Calculated properties

Crystal  Space group  System  Method  Result  experiment
triclinic K2Mn3O7  P-1  -  HSE  calculated least direct gap 3.43 eV  -
AgAlTe2  I-42d  (102) surface  r²SCAN  surface energy 0.37 J/m²  -
tetragonal CdBeO2  I-42d  -  AFQMC on the volume (with the RPA's size correction)  bulk modulus by AFQMC 139.4 GPa; volume by AFQMC 10.37 Å³ per atom; correction by AFQMC to the volume 0.2 %  -
NiTiTeO6  P42nm  -  r²SCAN+U  net moment 0.00 μB per atom  -
Ti2CuSi4  Cmcm  (131) surface  r²SCAN  work function 4.49 eV  -
face-centered cubic thorium  -  spin-restricted  r²SCAN  density 12.04 g/cm³; cohesive energy 5.94 eV/atom; states at Fermi level 1.155 per eV per atom  Th (Fm-3m): density = 11.72 g/cm³ (given as specific gravity); Th (α, A1, Fm-3m): cohesive energy = 137.5 kcal/mol, or 5.963 eV per atom (heat of sublimation at 298 K)
rhombohedral CaSn4Te5  R-3m  -  HSE  calculated least direct gap 0.57 eV  -
monoclinic Bi6Zn2Ru8O27 (110) surface  C2  -  r²SCAN  surface energy 0.97 J/m²  -
CuCrZrSe4  P4122  -  r²SCAN  bulk modulus 76 GPa  -
orthorhombic CaNi2Al  Pmma  -  r²SCAN+rVV10  net moment 0.00 μB per atom  -
tetragonal Rb2V3O8  P4bm  -  r²SCAN+U  density 3.38 g/cm³; energy above competing phases -25 meV/atom  -
monoclinic As2TeSe2  P21/c  -  diffusion Monte Carlo on cohesion (with LDA's fixed nodes, against r²SCAN+rVV10)  correction by diffusion Monte Carlo to the cohesive energy -0.18 eV per atom  -
HfTiZnN  Cmcm  (150) surface  r²SCAN  work function 3.67 eV  -
rutile titanium dioxide  -  -  r²SCAN  energy of formation -3.31 eV per atom  formation enthalpy = -944.75 kJ/mol (rutile, 298.15 K, oxygen combustion calorimetry)
rock-salt lead telluride  -  -  r²SCAN, at 300 K with vibrations  volume at 300 K with vibrations by r2SCAN 35.71 Å³ per atom  volume = 33.73 Å³/atom (diffraction)
orthorhombic PrCo2In  Pmma  -  GGA-PBEsol  density 8.44 g/cm³; energy above competing phases 71 meV/atom; states at Fermi level 1.45 per eV per atom  -
rhombohedral rubidium strontium fluoride  R3c  -  r²SCAN+rVV10  net moment 0.00 μB per atom  -
tetragonal NaGaTe2  I-42d  -  r²SCAN+rVV10  density 4.39 g/cm³; cohesive energy 2.98 eV/atom  -
tetragonal ordered CdTe0.25Se0.25S0.5  I-4  -  r²SCAN+rVV10  bulk modulus 55 GPa  -
orthorhombic Sr2CaF6  Immm  -  r²SCAN  energy of formation -4.23 eV per atom  -
orthorhombic CsNa3P4O12·4H2O  Imm2  -  r²SCAN+rVV10  shear modulus 20 GPa; Young's modulus 50 GPa  -
Ga2TeSe2  I41md  -  HSE  calculated least direct gap 2.68 eV; calculated band gap with spin-orbit coupling 2.42 eV  -
orthorhombic ordered MgGe0.5Si0.5N2  Pmn21  -  r²SCAN+rVV10  shear modulus 92 GPa; Young's modulus 234 GPa  -
orthorhombic SrIr2Al3  Cmcm  -  r²SCAN  bulk modulus 111 GPa  -
hexagonal Hf3Nb2Ga3 (10-12) surface  P63/mcm  -  r²SCAN  work function 4.25 eV  -
hexagonal Zr7Ni3  P63mc  -  r²SCAN  net moment 0.00 μB per atom  -
rhombohedral BaNiIr2  R3m  -  r²SCAN  bulk modulus 102 GPa  -
cubic zinc rhodium oxide  Fd-3m  -  r²SCAN+rVV10  shear modulus 61 GPa; Young's modulus 167 GPa  -
monoclinic Sr6Ca7H26  C2/m  -  HSE  calculated least direct gap 3.04 eV  -
half-Heusler MgCuSb (100) surface  -  -  r²SCAN  work function 4.00 eV  -
chalcopyrite lithium indium diselenide  -  -  derived from G0W0@HSE06  widening of HSE06's gap by G0W0 0.72 eV  -
trigonal Bi2Ge2Se5  P-3m1  -  HSE  calculated band gap 0.62 eV  -